Computed values

In the lab, Mn3O4 (I41/amd) shows an ordered moment of 3.78 μB (hausmannite, for Mn, 29 K, tetrahedral A site). When Mn3O4 (I41/amd) is calculated with MS2, the Mn spin moment is 3.88 μB.

Measurements on Cs1 Li1 O4 S1 (Pnma) find a = 8.809, b = 5.449, c = 9.444 Å (diffraction, on the paper's own axes). When Cs1 Li1 O4 S1 (Pnma) is calculated with DFT-PBE, the lattice parameter a is 8.961 Å, the lattice parameter b is 5.526 Å and the cell parameter along the c axis is 9.693 Å.

As measured, EuTe (Fm-3m) has a highest zone-centre phonon of 110 cm⁻¹ (at 5 K, by far-infrared transmission, on a film). When rock-salt EuTe (Fm-3m) is calculated with rev-vdW-DF2 (remark: without LO-TO splitting), the maximum zone-center phonon frequency (no LO-TO splitting) is 119 cm⁻¹.

Measurements on Fe2CoGa (Fm-3m) find a volume of 11.99 Å³/atom (diffraction). We ran MACE-MPA-0 (a learned potential that was trained on PBE), at its own relaxed structure and not DFT's on inverse Heusler Fe2CoGa and found that its cell volume per atom is 12.0 Å³ per atom.

As measured, W (Im-3m) has a Debye temperature of 405 K. When W (Im-3m) is calculated with PBE0, the Debye temperature (ΘD) is 411 K.

In experiments on As1 K3 S11 Ta2 (Cc), the volume is 24.22 Å³/atom (100 K, diffraction). When As1 K3 S11 Ta2 (Cc) is calculated with DFT-PBE, the cell volume per atom is 26.8 Å³ per atom.

Measurements on Ni2P (P-62m) find a formation enthalpy of -44 kcal/mol (298 K). We ran DFT-PBE on hexagonal Ni2P and found that its E_form is -0.49 eV per atom.

Experiment gives NaSbS2 (C2/c) an optical gap of 1.73 eV (at room temperature, by diffuse reflectance, on a powder). We ran r2SCAN, corrected for spin-orbit coupling on monoclinic NaSbS2 (C2/c) and found that its calculated band gap is 1.15 eV.

Experimentally, Al3 Pd2 Sm1 (P6/mmm) has a volume of 17.76 Å³/atom (diffraction). When Al3 Pd2 Sm1 (P6/mmm) is calculated with rVV10, the cell volume per atom is 18.3 Å³ per atom.

As measured, B1 Li1 O3 Sr1 (P21/c) has a = 6.476, b = 6.684 Å (diffraction, on the paper's own axes). We ran rev-vdW-DF2 on B1 Li1 O3 Sr1 (P21/c) and found that its lattice parameter a is 6.470 Å, its lattice parameter b is 6.714 Å, its cell parameter along the c axis is 7.700 Å and its angle β between lattice vectors a and c is 122.57 degrees.

When BaMoO4 (I41/a) is measured, the bulk modulus is 56 GPa (scheelite, high-pressure synchrotron powder X-ray diffraction). When tetragonal BaMoO4 is calculated with PBEsol, under hydrostatic pressure, the B0 is 63 GPa.

Experiment gives CaZrO3 (Pm-3m) a volume of 12.99 Å³/atom (diffraction). We ran PBE+D3 on cubic perovskite CaZrO3 and found that its cell volume per atom is 13.9 Å³ per atom.

We ran PBE0 on pyrochlore Yb2Ti2O7 and found that its calculated band gap is 4.96 eV.

Measurements on Bi4 Ge1 Te7 (P-3m1) find a = 4.36 Å (GeSb4Te7 type, trigonal). When Bi4 Ge1 Te7 (P-3m1) is calculated with vdW-DF2, the lattice parameter a is 4.589 Å and the cell parameter along the c axis is 25.420 Å.

When As1 Cu1 Pb1 S3 (Pmn21) is calculated with revPBE+D3 (remark: of the electrons alone, at long wavelengths), the refr. index is 3.26 and the birefringence is 0.127.

We ran r2SCAN+rVV10 on AlB2-type MnB2 and found that its cohesive energy is 5.71 eV per atom.

We ran r2SCAN+rVV10 on InTe (Fm-3m) (remark: the same as without the splitting, since it is a metal in r²SCAN+rVV10) and found that its highest phonon frequency as q → 0 including the nonanalytic term is 88.3 cm⁻¹.

Measurements on Eu1 Ge1 K2 Se5 (P21/c) find a band gap of 1.84 eV (monoclinic). When Eu1 Ge1 K2 Se5 (P21/c) (r2SCAN+rVV10 optimized structure) is calculated with CAM-B3LYP, the calculated band gap is 4.64 eV.

When Cr1 O2 Pd1 (R-3m) is measured, the ordered moment is 2.2 μB (delafossite, single crystal, for Cr, 2 K, single-crystal neutron diffraction). We ran SCAN on Cr1 O2 Pd1 (R-3m) and found that its Cr spin moment is 2.32 μB.

As measured, NaV2O5 (Pmmn) has an optical gap of 0.9 eV (single crystal, 300 K, ellipsometry). When NaV2O5 (Pmmn) is calculated with B3LYP, the calculated band gap is 1.91 eV.

We ran RPBE on LuNi2B2C (I4/mmm) and found that its E_form is -0.47 eV per atom.

We ran r2SCAN, corrected for spin-orbit coupling on cubic Hf3N4 (I-43d) and found that its E_form is -1.78 eV per atom.

We ran optB88-vdW on α-Na2B4O7 and found that its calculated band gap is 4.58 eV.

Experimentally, CaMg(CO3)2 (R-3) has a formation enthalpy of -2324.5 kJ/mol, or -2.4092 eV/atom (dolomite, 298 K). When dolomite CaMg(CO3)2 (R-3) is calculated with PET-MAD (a learned potential that was trained on r2SCAN), at its own relaxed structure and not DFT's, the E_form is -2.33 eV per atom.

We ran PBE+D3 on cubic Laves phase NbCr2 and found that its total magnetic moment per atom is 0.00 μB per atom.

In experiments on Ga2O3 (C2/m), the static permittivity is 10.2. When β-Ga2O3 (C2/m) is calculated with B3LYP, the low-frequency dielectric constant is 11.2.

Experiment gives Ag2 K1 S4 Sb1 (I-42m) a volume of 25.01 Å³/atom (diffraction). We ran LAK on Ag2 K1 S4 Sb1 (I-42m) and found that its cell volume per atom is 26.8 Å³ per atom.

As measured, CoO (Fm-3m) has a volume of 9.65 Å³/atom (diffraction). When rock-salt CoO is calculated with HSEsol, the cell volume per atom is 9.3 Å³ per atom.

When Te3 Y1 (Cmcm) is calculated with RPBE (remark: it relaxed far from the starting structure), the cell volume per atom is 36.5 Å³ per atom.

In the lab, FePt3 (Pm-3m) shows an ordered moment of 3.3 μB (Cu3Au type, for Fe, 0 K, saturation moment). We ran r2SCAN+D4 on L12 FePt3 (Pm-3m) and found that its Fe spin moment is 3.60 μB and its Pt spin moment is 0.16 μB.

In experiments on Ga4 S7 Sn1 (Pc), the volume is 22.91 Å³/atom (293 K, diffraction). When Ga4 S7 Sn1 (Pc) is calculated with HSE06+D3, the cell volume per atom is 22.3 Å³ per atom.

When B2 TmZn is calculated with revPBE, the E_form is -0.35 eV per atom.